DFT results

Crystal, Symmetry, System, Theory, Remark, Result, observed
(0001)-oriented dhcp cobalt surface, -, 9.9-Å-thick slab, DFT-PBEsol, -, work function 5.08 eV, "Co (hcp, P63/mmc): work function = 5.1 eV ((0001) face, 300 K, photoemission)"
(110)-oriented CoOsSb4 surface, P2/m, 11.3-Å-thick slab, DFT-PBEsol, -, density of states within about 0.2 eV of the Fermi level 0.546 states/eV per atom, -
GeSSe, P-3m1, "neutral S-on-Ge antisite (next to 6 Se), 54-atom cell", vdW-DF-cx, -, density of states within about 0.4 eV of the Fermi level 0.162 states/eV per atom, -
(11-20)-oriented In3P2As surface, P3m1, 6.4-Å-thick slab, HSE06@PBE, -, ionization energy 5.50 eV, -
hafnium silicate, Cmmm, -, DFT (r2SCAN), -, computed widest gap near the Fermi level 2.145 eV; computed gap between filled and empty levels 2.145 eV, HfSiO4 (amorphous): band gap = 6.0 eV
ordered W0.4Mo0.6, C2/m, -, PET-OMAD-S (machine-learned potential), -, volume 15.5 Å³/atom, -
ordered Mg0.5Cd0.5Sn0.5Si0.5O3, R3, "neutral Mg vacancy, 70-atom supercell, referenced to the pure elements", MACE-MPA-0 (machine-learned potential), -, formation energy 6.15 eV, -
(11-20)-oriented CuPt-ordered Ga0.5Al0.5As surface, -, 14.0-Å-thick slab, DFT (r2SCAN), -, electron affinity 4.30 eV, -
(100)-oriented ordered Hf0.5Zr0.5O2 surface, Pmmn, 5.3-Å-thick slab, HSE06@PBE, -, computed smallest direct gap 4.266 eV, -
zinc-blende boron phosphide, -, -, DFT-PBE, -, static dielectric constant 9.2, "static permittivity = 11 (zincblende, 300 K)"
Sn2Cu3Ag3, Pm, "neutral Ag vacancy (site 2 of 3), 32-atom host supercell", DFT (r2SCAN), -, mean outward shift of the defect site's first shell of neighbours -0.073 Å; largest shift of a host atom 0.431 Å, -
NiAl, -, "(11-20) film, about 8 Å thick ({110} on the underlying cubic axes), with In for the outermost Al", DFT-PBEsol, -, density of states within about 0.2 eV of the Fermi level 0.677 states/eV per atom, -
CsCNS, Pnma, "(100) surface, 12.3 Å film", HSE06@PBE, -, computed band gap 5.15 eV, -
ordered In0.5Ga0.5S, P-3m1, "atomically thin sheet, thickness 1 layer", PBE+D3(BJ), -, cleavage energy 0.29 J/m2, -
(11-20)-oriented GaInS3 surface, R3c, 6.4-Å-thick slab, HSE06@PBE, -, ionization energy 6.90 eV, -
ordered Sn0.75Ge0.25O2, Cmmm, "Sn-site Nb (site 1 of 2), 1 out of 6", DFT-PBEsol, -, lattice constant a 6.629 Å; lattice constant b 6.635 Å; lattice constant c 6.304 Å; mean distance from the doped site to its 6 nearest neighbours 2.017 Å; change in volume per atom 0.607 %, -
monoclinic zinc tungstate, -, "neutral W self-interstitial, 24-atom host supercell", DFT-PBEsol, -, largest shift of a host atom 2.514 Å, -
(001)-oriented Hf5Te4 surface, I4/m, 5.7-Å-thick slab, DFT-PBE, -, density of states within about 0.2 eV of the Fermi level 0.792 states/eV per atom, -
(100)-oriented CdPbSe2 surface, Pmn2_1, 6.1-Å-thick slab, DFT-PBE, -, computed smallest direct gap 0.759 eV, -
(100)-oriented ordered Ge0.5Si0.5O2 surface, Pmn2_1, 5.6-Å-thick slab, DFT-PBE, -, electron affinity 5.22 eV, -
LiNO2, Imm2, "(100) surface, 9.9 Å film", DFT-PBEsol, -, ionization energy 6.37 eV, -
(110)-oriented cubic thallium iodide surface, -, 5.9-Å-thick slab, HSE06@PBE, -, computed band gap 2.62 eV, bulk TlI (Cmcm): band gap = 2.79 eV
(11-20)-oriented MoGeC2 surface, P3m1, 8.0-Å-thick slab, DFT-PBEsol, -, mean distance to the nearest neighbour 1.937 Å; distance between the film's outermost nuclei 6.845 Å; shortest distance between two atoms 1.881 Å, -
(100)-oriented SnGe2 surface, C2/m, H-capped slab of thickness 12.6 Å, DFT-PBEsol, -, ionization energy 4.29 eV, -
ordered Ba0.25Ca0.75FCl, I4mm, -, DFT (r2SCAN), -, shear modulus (Hill average) 21.47 GPa; Young's modulus (Hill average) 56.27 GPa; highest zone-centre vibration of the computed cell 367.6 cm⁻¹; energy of mixing from CaFCl and BaFCl in the P4/nmm structure 44.01 meV/atom; Poisson's ratio (Hill average) 0.310; longitudinal speed of sound in a polycrystal 4.743 km/s, -
(111)-oriented vacancy-ordered double perovskite cesium hexachlorotitanate surface, -, 5.9-Å-thick slab, hybrid DFT (HSE06), -, ionization energy 7.60 eV, -
CoMoSi, F-43m, "Co-site Ru, 12.5% Ru doping", DFT-PBEsol, -, net spin moment of the cell 3.383 μB; largest spin moment on one atom 0.367 μB, -
ordered ZrS1.5Te0.5, P3m1, "neutral Te vacancy, 24-atom host supercell", PBE+D3(BJ), doubtful, density of states within about 0.4 eV of the Fermi level 0.376 states/eV per atom, -
(100)-oriented ordered InP0.8As0.2 surface, I-4m2, 6.4-Å-thick slab, DFT (r2SCAN), -, electron affinity 4.47 eV, -
ordered Sb2Te0.5S2.5, -, atomically thin sheet, DFT (LDA), -, mean distance to the nearest neighbour 2.573 Å; height between the outermost atoms 5.231 Å; lattice constant a 3.860 Å; lattice constant b 10.38 Å; mean distance from Te to its 3 nearest neighbours 3.060 Å; mean distance from S to its 3 nearest neighbours 2.664 Å, -
ordered Mg0.2Hg0.8S, I-4m2, -, DFT-PBEsol, -, volume 24.9 Å³/atom, -
NiP2SnSe6, C2, -, rev-vdW-DF2, -, net magnetic moment 0.17 μB/atom, -